PBEsol run on barium hypomanganate (Ba3Mn2O8) (R-3m, rhombohedral), +1.5% axial strain along [0001] at fixed cross-section finished: net magnetization = 0.31 Bohr magnetons per atom
r²SCAN run on B32 LiIn finished: V/N = 19.7 Å³/atom [expt.: volume 19.53 Å³/atom (diffraction)]
HSE06@PBE run on InGaS3 (R3c, rhombohedral), [11-20]–[1-100] shear strain: +1.5% (remark: doubtful: the step to a band edge, which was taken from another method's bands, may not hold here) finished: calculated band gap = 0.94 eV [expt.: unstrained InGaS3 (P61): band gap 2.73 eV (imaging spectroscopic ellipsometry)]
WC run on manganese metagermanate ilmenite, at 20 GPa finished: maximum atom-resolved spin moment = 4.234 μB [expt.: MnGeO3 (R-3) at ambient pressure: ordered moment 4.6 μB (for Mn, 4.2 K, time-of-flight neutron powder diffraction)]
revTPSS run on AgAu4Al (P-6m2, hexagonal) finished: calculated band gap = 0.00 eV
WC run on CrAl2N3 (Pmmn) (remark: not the ground state; doubtful) finished: density of electronic states g(E) within roughly 0.4 eV on either side of the Fermi level = 0.327 states/eV per atom, spin polarization near EF = 51.86 %
PBEsol run on nickel sulphide (NiS) (P4_2/mmc, tetragonal), in the PtS lattice (remark: doubtful) finished: density of electronic states g(E) within roughly 0.2 eV on either side of the Fermi level = 0.601 states/eV per atom
PBE run on InGaAlN3 (Cc, monoclinic), uniaxial strain ∥ [010]: +0.8% finished: unit-cell parameter a = 9.907 angstrom, unit-cell parameter b = 5.765 angstrom, cell parameter along the c axis = 5.320 angstrom, ρ_calc = 5.542 g/cm³, average nearest-neighbor distance = 1.964 angstrom, min. Ga–1NN distance = 1.976 angstrom
r²SCAN run on PbBi2Se4, ultrathin sheet, uniaxially strained in-plane by +3%, normal to a shortest lattice vector, remaining dimensions unchanged finished: CBM effective mass = 0.13 m_e
r2SCAN+rVV10 run on Cd5Zn5S2Te8 (Cm, monoclinic), +2% biaxial strain parallel to (100) finished: calculated Eg (direct) = 0.796 eV
PBEsol run on TiO2 (Fd-3m), -2.25% biaxial strain in the (110) plane, other dimensions held (remark: doubtful) finished: hole eff. mass (directional harmonic avg.) = 1.281 m_e [expt.: unstrained TiO2 (anatase, I41/amd): hole mass 0.8 m_e]
PBEsol run on BAlNP (R3m, rhombohedral), -1% biaxial strain parallel to (0001) finished: V/N = 11.2 Å³/atom
GFN1-xTB (tight binding) run on Mo2S3Se, ultrathin sheet, -1.2% in-plane biaxial strain finished: calculated band gap = 1.47 eV
MACE-MPA-0+D3(BJ) (machine-learned potential) run on NaLaAu4O8 (I-4, tetragonal) finished: GH = 34.90 GPa, Young's modulus (Voigt–Reuss–Hill average) = 91.70 GPa, C11 = 110.9 GPa, C12 = 53.58 GPa, C13 = 58.12 GPa, C33 = 207.0 GPa
LDA run on CoPd2NiGe4 (Pm, monoclinic) finished: ΔEf = -0.40 eV/atom
LDA run on MgSnO3 (Pm-3m) finished: V/N = 12.5 Å³/atom